Calculated properties

Experiment gives unstrained ZnO (zinc blende, F-43m) a band gap of 3.27 eV. DFT-PBEsol gives B3 ZnO (-3% biaxial strain in (111), no Poisson relaxation) a computed bandgap of 0.68 eV. GW (G0W0 from PBE) predicts that alpha-AlLiO2 in #166 has a computed bandgap of 9.28 eV. WC gives B2 ZrRu in Pm-3m (-3% biaxial strain in the (001) plane) a computed bandgap of 0.00 eV. hybrid DFT (HSE06) gives shandite-type In2Ni3S2 a computed bandgap of 0.00 eV. DFT-PBEsol gives TiSi2C3 in #156 ((0001) plane strained biaxially by +0.75%) a computed bandgap of 1.24 eV. In experiments on unstrained InN (P63mc), the band gap is 0.7 eV (300 K, direct). DFT-PBEsol gives hexagonal InN (under uniaxial strain of +1.2% in the [11-20] direction) a computed bandgap of 0.00 eV. hybrid DFT (HSE06) gives Al2PAs in #156 ((11-20) plane strained biaxially by -2.4%) a computed bandgap of 1.89 eV. As measured, ZnS (F-43m) has a band gap of 3.68 eV (zincblende, 300 K). PBE+D3(BJ) predicts that zinc-blende ZnS has a computed bandgap of 2.10 eV. Measurements on CdAs2 (I4122) find a band gap of 1.0 eV (approximate value, crystalline). WC gives CdAs2 in #98 a computed bandgap of 0.24 eV. HSE06@PBE gives InBN2 in #115 ((001) plane strained biaxially by -2%) a computed bandgap of 1.91 eV. As measured, unstrained SrS (Fm-3m) has a band gap of 4.1 eV (298 K). DFT (r2SCAN) predicts that rock-salt SrS (under uniaxial strain of +3.6% in the [111] direction) has a computed bandgap of 2.91 eV. Measurements on HgAg2I4 (I-4) find a band gap of 2.45 eV (nanostructure, diffuse reflectance). DFT (r2SCAN) predicts that HgAg2I4 in #111 has a computed bandgap of 1.40 eV. As measured, LuAl3 (Pm-3m) has a band gap of 0 eV (a metal, no gap). WC predicts that L12 LuAl3 in Pm-3m has a computed bandgap of 0.00 eV. GW (G0W0 from PBE) gives CuLi2Sb in #216 (under uniaxial strain of +1% in the [111] direction) a computed bandgap of 0.68 eV. DFT-PBEsol gives Zn2MgS3 in #119 a computed bandgap of 2.39 eV. PBE0 predicts that NaNCO in #160 has a computed bandgap of 6.65 eV. DFT-PBE gives Cu2Pt in #227 (at the lattice parameters of MgCu2) a computed bandgap of 0.00 eV. In the lab, CaO (Fm-3m) at ambient pressure shows a band gap of 6.9 eV (direct, from optical data). DFT-PBEsol gives B1 CaO (P = 12 GPa) a computed bandgap of 3.49 eV. Experiment gives unstrained AlAs (F-43m) a band gap of 2.17 eV (298 K). DFT-PBEsol predicts that zinc-blende AlAs in #216 (under uniaxial strain of -1.2% in the [110] direction) has a computed bandgap of 1.24 eV. Experiment gives SrO (Fm-3m) a band gap of 5.77 eV. GW (G0W0 from PBEsol) gives rock-salt SrO in Fm-3m a computed bandgap of 4.90 eV. GW (G0W0 from PBE) gives InScN2 in #160 a computed bandgap of 1.97 eV. PBE0 predicts that AlGaAs2 in #156 (under uniaxial strain of +3.6% in the [0001] direction) has a computed bandgap of 2.03 eV. DFT-PBEsol predicts that L12 Pd3Ti (at the lattice parameters of TiZn3) has a computed bandgap of 0.00 eV. Measurements on MgTe (phase not stated) find a band gap of 3.6 eV. GW (G0W0 from PBE) predicts that rock-salt MgTe has a computed bandgap of 1.25 eV. HSE06@PBE predicts that B2SbP in #115 has a computed bandgap of 1.19 eV. In the lab, unstrained BaSe (NaCl type, Fm-3m) shows a band gap of 3.42 eV (single crystal, 2 K, indirect, X conduction band to Gamma valence band). PBE0 gives rock-salt BaSe (under uniaxial strain of -1% in the [111] direction) a computed bandgap of 3.49 eV. DFT (LDA) gives Ba2MgWS6 in Fm-3m a computed bandgap of 0.00 eV. As measured, SiC (6H, P63mc) has a band gap of 3.05 eV. GW (G0W0 from PBE) gives SiC in #156 a computed bandgap of 1.29 eV. Measurements on Bi2LaO4Cl (P21/c) find a band gap of 2.79 eV (powder, optical absorption edge). HSE06@PBE predicts that Bi2LaO4Cl in #123 has a computed bandgap of 2.17 eV. In the lab, BAs (cubic (zinc blende), F-43m) at ambient pressure shows a band gap of 1.82 eV (single crystal, 300 K, UV-visible absorption). GW (G0W0 from PBE) predicts that cubic BAs in #216 (P = 16 GPa) has a computed bandgap of 1.67 eV. Measurements on unstrained HfB2 (P6/mmm) find a band gap of 0 eV (a metal, no gap). DFT-PBEsol gives hexagonal HfB2 (applied [1-100]–[11-20] shear of +4.5%) a computed bandgap of 0.00 eV. Measurements on HfO2 (P21/c) find a band gap of 5.8 eV (monoclinic). DFT (LDA) predicts that monoclinic HfO2 in P21/c has a computed bandgap of 3.93 eV.